DFT results

| compound | space group | system | theory | remark | volume [Å³/atom] | experiment |
|---|---|---|---|---|---|---|
| ordered Ga₀.₂Al₀.₈P | #44 | - | LDA | - | 20.0 | - |
| SnSi₂Ge₃ | #119 | - | revPBE | - | 25.0 | - |
| ZrWMo₂N₄ | #10 | under 1.5 GPa pressure | r2SCAN | - | 10.5 | - |
| LiMgAuSn | #216 | - | PET-OMat-S (machine-learned potential) | - | 18.6 | volume 16.89 Å³/atom (diffraction) |
| ordered In₀.₂Ga₀.₈As | #160 | under 2 GPa pressure | GFN1-xTB (tight binding) | - | 23.5 | - |
| cubic cadmium(II) telluride | - | - | LDA | - | 33.2 | volume 34.01 Å³/atom (diffraction) |
| alpha-Ga₄GeO₈ | #12 | - | MACE-MPA-0 (machine-learned potential) | - | 11.3 | volume 10.84 Å³/atom (diffraction) |
| AlPb₂NbO₆ | #25 | - | r2SCAN | - | 12.3 | - |
| β-cristobalite silicon dioxide | #227 | - | PBE | - | 17.7 | volume 15.04 Å³/atom (diffraction) |
| Cd3Hg2S3Se2 | R3m | -0.5% biaxial strain in the (0001) plane | r2SCAN | - | 26.9 | - |
| L12 LaTl3 | Pm-3m | - | WC | - | 27.5 | - |
| InCuO | #67 | - | PBE | doubtful: it relaxed to a cell whose proportions differ from the given one's by over 8% | 18.6 | - |